1. La-Ni compound LaNi (space group Cmcm): r2SCAN lattice constant a 3.819 Å, lattice constant b 10.984 Å, lattice constant c 4.332 Å [measured: a = 3.907, b = 10.81, c = 4.396 Å (on the paper's own axes)]
2. thallium bismuth sulfide (space group R-3m): HSE06+D3 lattice constant a 4.048 Å, lattice constant c 21.854 Å [measured: a = 4.15 Å (rhombohedral, hexagonal axes)]
3. Sr4V2O4(Se2O5)(SeO3)4 (space group Fdd2): r2SCAN lattice constant a 12.150 Å, lattice constant b 25.342 Å, lattice constant c 12.896 Å [measured: a = 12.158, b = 25.161 Å (single crystal, 296 K, single-crystal X-ray diffraction, on the paper's own axes)]
4. Cu2CdSiS4 (space group Pmn21): PBE lattice constant a 7.668 Å, lattice constant b 6.509 Å, lattice constant c 6.290 Å [measured: a = 7.6, b = 6.48, c = 6.25 Å (diffraction, on the paper's own axes)]
5. fangite (Tl3AsS4): BEEF-vdW lattice constant a 9.391 Å, lattice constant b 11.412 Å, lattice constant c 9.489 Å [measured: a = 8.894, b = 10.855, c = 9.079 Å (diffraction, on the paper's own axes)]
6. fluorite cadmium fluoride: r2SCAN lattice constant a 5.389 Å [measured: a = 5.389 Å (fluorite)]
7. platinum manganese (space group P4/mmm): r2SCAN0 lattice constant a 2.888 Å, lattice constant c 3.617 Å [measured: a = 2.83 Å (β', CuAu I type (L1_0), primitive tetragonal cell)]
8. akimotoite (magnesium metasilicate) (space group R-3): r2SCAN0 lattice constant a 4.697 Å, lattice constant c 13.472 Å [measured: a = 4.729, c = 13.559 Å (diffraction)]
9. L21 Pd2HfAl: PBEsol lattice constant a 6.351 Å [measured: a = 6.376 Å (polycrystal, powder XRD)]
10. inverse spinel cobalt ferrite (space group Imma): PBE lattice constant a 5.938 Å, lattice constant b 5.839 Å, lattice constant c 8.379 Å
11. lanthanum copper oxytelluride (space group P4/nmm): r2SCAN lattice constant a 4.177 Å, lattice constant c 9.367 Å [measured: a = 4.181, c = 9.342 Å (Rietveld refinement of powder diffraction)]
12. TlCl (space group Pm-3m): revTPSS lattice constant a 3.810 Å [measured: a = 3.84 Å]